Q: What does PBEsol+D3(BJ) give for Cu3AsSe4 (space group Fmm2)?
A: The calculated band gap is 0.00 eV.
Experiment gives Cu3AsSe4 (I-42m) a band gap of 0.88 eV (298 K).

Task: estimate the DFT-HSE06 result for InHBr2 (space group I4/mcm).
Answer: calculated smallest direct gap 2.295 eV, shear modulus (Hill average) 5.57 GPa, Young's modulus (Hill average) 14.71 GPa, elastic constant C11 24.89 GPa, elastic constant C12 14.72 GPa and elastic constant C13 9.91 GPa

Task: estimate the PET-OMat-S (machine-learned potential) result for Ni4Ti2HfSb4 (space group Ama2).
Answer: formation energy -0.54 eV/atom

Q: What does HISS give for ZrNbMo2Cr4C4 (space group I4mm) (at 2.5 GPa)?
A: The density of states within about 0.4 eV of the Fermi level is 0.422 states/eV per atom.

Q: What does DFT-r2SCAN give for sodium diselenide (space group Cmce) (remark: doubtful: it relaxed to a cell whose proportions differ from the given one's by over 8%)?
A: The shear modulus (Hill average) is 9.04 GPa, the Young's modulus (Hill average) is 23.55 GPa, the Poisson's ratio (Hill average) is 0.303, the longitudinal speed of sound in a polycrystal is 3.060 km/s and the transverse speed of sound in a polycrystal is 1.626 km/s.

Task: estimate the SCAN+rVV10 result for ZrPbS3 (space group Pm-3m) (remark: doubtful).
Answer: mean electron effective mass 0.29 m_e

Task: estimate the DFT-PBEsol result for IrMoTaTi (space group F-43m).
Answer: volume 15.4 Å³/atom

Task: estimate the DFT-HSE06 result for InAl5P2As4 (space group P3m1) (-1.5% biaxial strain in the (0001) plane, other dimensions held).
Answer: calculated band gap 1.21 eV

Q: What does DFT-PBEsol give for NiCuNaSe2 (space group Cm)?
A: The volume is 18.3 Å³/atom.

Task: estimate the MACE-MPA-0 (machine-learned potential) result for BiNa2Rb (space group Fm-3m).
Answer: shear modulus (Hill average) 7.68 GPa, Young's modulus (Hill average) 19.37 GPa, elastic constant C11 22.54 GPa, elastic constant C12 8.92 GPa, elastic constant C44 8.33 GPa and Poisson's ratio (Hill average) 0.260

Task: estimate the MACE-MPA-0 (machine-learned potential) result for In3AlAs2Sb2 (space group P-4m2).
Answer: bulk modulus 49 GPa

Q: What does DFT-r2SCAN give for NpBr3 (space group P63/m)?
A: The largest spin moment on one atom is 3.978 μB.

Q: What does BLYP give for AlAgIBr3 (space group P1) (remark: doubtful: it includes the strain energy of another functional's geometry)?
A: The formation energy is -0.96 eV/atom.

Task: estimate the DFT-r2SCAN result for SnCoLa2 (space group Pnma).
Answer: net magnetic moment 0.19 μB/atom

Task: estimate the DFT-PBEsol result for In3KSb2Te2 (space group P-4m2).
Answer: formation energy -0.30 eV/atom

Task: estimate the r2SCAN+rVV10 result for NiCa2N2 (space group C2/m) (-0.5% [010] uniaxial strain).
Answer: volume 14.8 Å³/atom
In experiments on unstrained NiCa2N2 (I4/mmm), the volume is 15.56 Å³/atom (297 K, diffraction).

Task: estimate the SevenNet-l3i5 (machine-learned potential) result for GaAlCu2Y (space group I4mm).
Answer: shear modulus (Hill average) 20.25 GPa, Young's modulus (Hill average) 56.30 GPa, elastic constant C11 122.7 GPa, elastic constant C12 58.19 GPa, elastic constant C13 78.78 GPa and elastic constant C33 92.55 GPa

Task: estimate the PET-OMAD-S (machine-learned potential) result for Ga2InSc2N5 (space group P-1) (ordered, space group P-1, 44% unlike pairs).
Answer: formation energy -0.82 eV/atom

Q: What does DFT-HSE06 give for SnCs2F4I2 (space group I4/mmm)?
A: The formation energy is -2.21 eV/atom.

Q: What does DFT-PBEsol give for La8As4Sb3P (space group I4/mmm) (+4.5% uniaxial strain along [001], other dimensions held)?
A: The energy relative to the unstrained cell is 24.66 meV/atom and the uniaxial stress, positive in tension is 5.407 GPa.

Q: What does DFT-HSE06 give for Ru4Fe5Si3 (space group Imm2)?
A: The volume is 12.4 Å³/atom.

Q: What does DFT-r2SCAN give for Ni5Pt3 (space group I-4m2)?
A: The formation energy is -0.10 eV/atom.

Task: estimate the rev-vdW-DF2 result for Ag2SbF8 (space group C2/m).
Answer: lattice constant a 9.633 Å, lattice constant b 7.766 Å, lattice constant c 4.475 Å, density 4.970 g/cm³, mean distance to the nearest neighbour 2.034 Å and β of the conventional cell 102.3 °

Q: What does rMS-RPBEl give for AgAcSeO6 (space group P312)?
A: The reflectance at 589 nm is 24.15 %, the refractive index at 589 nm is 1.620, the extinction coefficient at 589 nm is 1.296, the refractive index at 193 nm is 2.112 and the extinction coefficient at 193 nm is 0.358.

Task: estimate the TASK result for LuLiO2 (space group I4_1/amd).
Answer: calculated smallest direct gap 6.219 eV

Q: What does GAM give for Sc5Bi4Se (space group Immm)?
A: The density of states within about 0.2 eV of the Fermi level is 0.379 states/eV per atom.

Q: What does DFT-HSE06 give for Pt3SSe3Te2 (space group Cm)?
A: The density of states within about 0.2 eV of the Fermi level is 0.116 states/eV per atom.

Task: estimate the PBEsol+D3(BJ) result for InCuAg (space group I4/mmm).
Answer: formation energy 0.07 eV/atom

Task: estimate the DFT-PBEsol result for Ni9Cd3CN2 (space group P-3m1).
Answer: density of states within about 0.4 eV of the Fermi level 0.738 states/eV per atom

Q: What does rev-vdW-DF2 give for ReVMo2Te8 (space group Imm2) ((010) in-plane biaxial strain of -2%)?
A: The hole mass (harmonic mean over directions) is 1.587 m_e, the energy relative to the unstrained cell is 9.766 meV/atom and the mean in-plane stress, positive in tension is -3.184 GPa.

Task: estimate the MACE-MPA-0 (machine-learned potential) result for MoVTa4 (space group Amm2).
Answer: volume 17.0 Å³/atom

Task: estimate the DFT-PBEsol result for PtPdSi2 (space group P4mm) (-1% [100] uniaxial strain).
Answer: density of states within about 0.2 eV of the Fermi level 0.189 states/eV per atom, mean Fermi velocity 7.348 10⁵ m/s, energy relative to the unstrained cell 0.473 meV/atom and uniaxial stress, positive in tension -1.022 GPa